Computed values

1. As4 Cd1 In4 Se1 [R3m, #160]: HSE06+D3 volume 27 Å³ per atom
2. Ca1 Co1 F6 [R-3, #148], temperature: 300, grain: 20: Boltzmann equation in r2SCAN+U (remark: without scattering by spins) mean lattice thermal conductivity at 300 K by the Boltzmann equation in r2SCAN+U 1.82 W/(m K), lattice thermal conductivity in its worst direction at 300 K by the Boltzmann equation in r2SCAN+U 1.55 W/(m K), ratio of the best direction's lattice thermal conductivity to the worst's at 300 K by the Boltzmann equation in r2SCAN+U 1.52, mean lattice thermal conductivity in grains of 20 nm at 300 K by the Boltzmann equation in r2SCAN+U 1.23 W/(m K)
3. Dy4Tl5 [P63/mcm]: r2SCAN+rVV10 density 11.60 g/cm³, states at Fermi level 0.54 per eV per atom
4. LiMgIn [P3m1]: r2SCAN formation energy -0.2 eV per atom
5. C3 Te2 Y6 [C2/m, #12], wavelength: 1550, thickness: 10: r2SCAN yellowness b* 4, chroma C* 4, share of sunlight that a flat surface absorbs 68 %, transmittance of daylight through a film 10 nm thick 45 %, width of the hyperbolic range of photon energy 0.00 eV, contrast of the reflectance between polarisations at 1550 nm 15 points
6. As2 Ca1 Mg2 [P-3m1, #164]: ensemble Monte Carlo (on r2SCAN's valleys corrected by HSE06) (remark: still rising where the simulation ends) maximum drift velocity of electrons at 600 K 0.706 10⁷ cm/s
7. Cd1 Mg1 P4 Sn2(110) slab [I-4, #82]: r2SCAN surface energy 0.8 J/m²
8. I2 La2 Te1 [R-3m, #166]: optB86b-vdW density 5.75 g/cm³, energy above competing phases 1 meV/atom, states at Fermi level 0.56 per eV per atom
9. Cd2 Hf1 O4 [C2/m, #12]: r2SCAN density 8.19 g/cm³, energy above competing phases 96 meV/atom, cohesive energy 5.09 eV/atom
10. Si2Se [Cmcm]: HSE06 calculated band gap 0.6 eV
11. Al8 Ge1 O14 [Pmc21, #26]: r2SCAN volume 12 Å³ per atom
12. ScSbTe [Pnma]: r2SCAN+rVV10 with the gap of HSE06, with independent particles film's extinction coefficient k at 193 nm 2.30, film's refractive index n at 193 nm 1.23
13. O4 Ti1 V2 [Fd-3m, #227]: r2SCAN+U, with HSE06's ε∞ highest vibration at Γ, with the longitudinal shift 760 cm⁻¹, largest principal refractive index 2.44
14. Y6WO12 [R-3]: HSE06 calculated least direct gap 4.60 eV
15. As2 Cd1 Sn2 [R-3m, #166]: r2SCAN+rVV10, for the best-conducting or the mean polarisation photon energy at which transitions between bands give an ε2 of 1 for the best-conducting or the mean polarisation 0.52 eV
16. KCuHfSe3 [Cmcm]: HSE06 calculated band gap 1.1 eV [lab value: KCuHfSe3 (P21/m): band gap = 1.3 eV (powder, diffuse reflectance)]
17. Al1 B2 Bi1 O6 [C2, #5], gap: HSE06, wavelength: 589, thickness: 500: r2SCAN with independent particles and HSE06's gap, at 589 nm refractive index at 589 nm, if that lies below the direct gap 1.706, birefringence at 589 nm, if that lies below the direct gap 0.103
18. La3O3Se [R-3]: r2SCAN+rVV10 with the gap of HSE06, with independent particles film's extinction coefficient k at 193 nm 1.17, film's refractive index n at 193 nm 2.36
19. Mg1 Na2 O4 Si1 [Pc, #7]: AMSET without the carriers' screening of phonons (r2SCAN's bands fitted to HSE06's, with spin-orbit coupling) mobility of holes at 900 K by AMSET 0.0 cm²/(V s), peak power factor with holes at 900 K by AMSET 0.4 μW/(cm K²), Seebeck coefficient with 10¹⁹ holes per cm³ at 900 K by AMSET 658 μV/K, peak figure of merit with holes at 900 K for an assumed lattice 0.04, mobility of holes at 900 K by AMSET along the second-best axis 0.0 cm²/(V s), rate at which polar phonons scatter holes in the pure crystal at 900 K 1801.7 per ps
20. Ba2 Mn1 O6 Re1 [Fm-3m, #225]: r2SCAN, quasi-harmonic to first order mean linear thermal expansion at 300 K by r2SCAN 11.1 10⁻⁶/K, mean linear thermal expansion from 300 to 1000 K by r2SCAN 11.9 10⁻⁶/K, mean Grüneisen parameter at 300 K by r2SCAN 1.67, thermal pressure coefficient at 300 K by r2SCAN 4.32 MPa/K
21. Ba5 I4 Si1 [I4/m, #87]: r2SCAN calculated band gap 0.0 eV
22. C2 Ga1 Hf4 N1 [R-3m, #166], without spin polarization: r2SCAN density 12.19 g/cm³, states at Fermi level 0.221 per eV per atom
23. Br1 Sb1 Sr2 [R-3m, #166], temperature: 900, bands: hse06, carriers: holes, doping: 19: r2SCAN's bands fitted to HSE06's (without spin-orbit coupling) band gap of the bands used, in HSE06 1.61 eV
24. Pb9TiO11 [P4]: MPB, on r2SCAN+rVV10 with the gap of HSE06 shortest wavelength at which a waveguide's dispersion is anomalous 727 nm